Computed values

Ge3C in P-3m1, #164
functional: r²SCAN
atomic volume: 18 Å3/atom

BC8 Si
functional: GAM
atomic volume: 18 Å3/atom
measured: volume 18.26 Å³/atom (diffraction)

CsIn4I5 in I4/m, #87
functional: vdW-DF3-opt2
atomic volume: 44 Å3/atom

2H-ScCuO2 in P63/mmc, at 7.5 GPa
functional: PBEsol
atomic volume: 12 Å3/atom
measured: ScCuO2 (P63/mmc) at ambient pressure: volume 12.77 Å³/atom (100 K, diffraction)

Mo2PtNi in Pmm2, #25
functional: r²SCAN
atomic volume: 14 Å3/atom

CaHgO2 in R-3m, +3% uniaxial strain along [11-20]
functional: PET-OMAD-S (machine-learned potential)
atomic volume: 17 Å3/atom

La2Fe2Al2C in C2/m, #12, biaxially strained by +1.6% in the (001) plane
functional: LDA
atomic volume: 18 Å3/atom

Be2Si2P3Sb in C2
functional: PBEsol
atomic volume: 18 Å3/atom

Cd3Zn2Te5 in R3m, #160, uniaxial strain ∥ [11-20]: -1.5%
functional: r²SCAN
atomic volume: 32 Å3/atom

TiSi2Se6 in P-31m, #162
functional: HSE06
atomic volume: 20 Å3/atom

SnGe4 in R3m, #160
functional: PET-OMat-S (machine-learned potential)
atomic volume: 26 Å3/atom

MnRh4 in I4/m, #87
functional: rMS-RPBEl
remark: not the ground state
atomic volume: 14 Å3/atom

Ge3Si3C2 in R3m, #160
functional: HSE06
atomic volume: 16 Å3/atom

CsRbGe2F6 in Pm
functional: r²SCAN
atomic volume: 21 Å3/atom

Ga4NP2Bi in Pmm2, #25
functional: HSE06
atomic volume: 20 Å3/atom

CaPtAl3 in I4mm, #107
functional: TPSS
atomic volume: 20 Å3/atom